Computed values

## rhodium telluride (Rh₃Te₂) (Cmcm), (1 0 0) slab
r²SCAN+rVV10 results
surface energy σ: 1.09 J/m2

## TlBaAg2Te4 (I4mm), (001) surface
the study of adsorption in HSE06+D4 (starting from r²SCAN's structures) results
remark: on one of two sides that nearly tie
CO adsorption energy (HSE06+D4): -0.17 eV

## CsSmCdTe3 (Cmcm)
r²SCAN+rVV10 results
cell volume per atom: 37.9 Å³/atom
experimental value: volume = 37.87 Å³/atom (293 K, diffraction)

## nickel palladium telluride (NiPd₂Te₂) (Ibam)
r²SCAN+rVV10 results
cell volume per atom: 18.4 Å³/atom

## SmHfF7 (P21/c)
DFT-HSE06 results
remark: 4f levels left out
calculated E_gap: 9.42 eV

## magnesium indium oxide (Imma)
DFT-r2SCAN results
bulk modulus K: 156 GPa

## MgZr4N5 (I4/m), (310) surface
DFT-r2SCAN results
surface energy σ: 1.55 J/m2

## Mn₅Co₆Ga intermetallic (Cmmm)
DFT-r2SCAN results
shear modulus of elasticity: 121 GPa
modulus of elasticity: 302 GPa

## Hf₄Ru₅In intermetallic (R3̄m)
DFT-r2SCAN results
total magnetic moment per atom: 0.00 μ_B/atom

## A15 Nb₃Te(1 1 0) surface
RPBE results
DFT (RPBE) adsorption energy for H*: -0.78 eV
DFT (RPBE) adsorption energy for N*: -2.04 eV
RPBE adsorption energy difference E_ads(H) − E_ads(N): 1.265 eV

## scandium molybdenum oxide (Sc₆MoO₁₂) (R3̄), (213̄1) slab
DFT-r2SCAN results
surface energy σ: 1.02 J/m2

## potassium calcium bromide (K₄CaBr₆) (R3̄c)
r²SCAN+rVV10 results
calculated E_gap: 4.97 eV

## lead tin telluride (PbSn₂Te₃) (P3̄m1)
r²SCAN+rVV10 results
total magnetic moment per atom: 0.00 μ_B/atom

## strontium indium tantalum oxide (Sr₂InTaO₆) (P2₁/c)
DFT-HSE06 results
calculated E_gap: 5.87 eV
experimental value: band gap = 3.84 eV (powder, diffuse reflectance)

## calcite-type GaBO3 (R-3c), neutral O vacancy
DFT-HSE06 results
change in total cell magnetization due to one vacancy: 0.00 Bohr magnetons

## Li₂GeTe₃ (Imm2)
r²SCAN+rVV10 results
enthalpy of formation: -0.57 eV per atom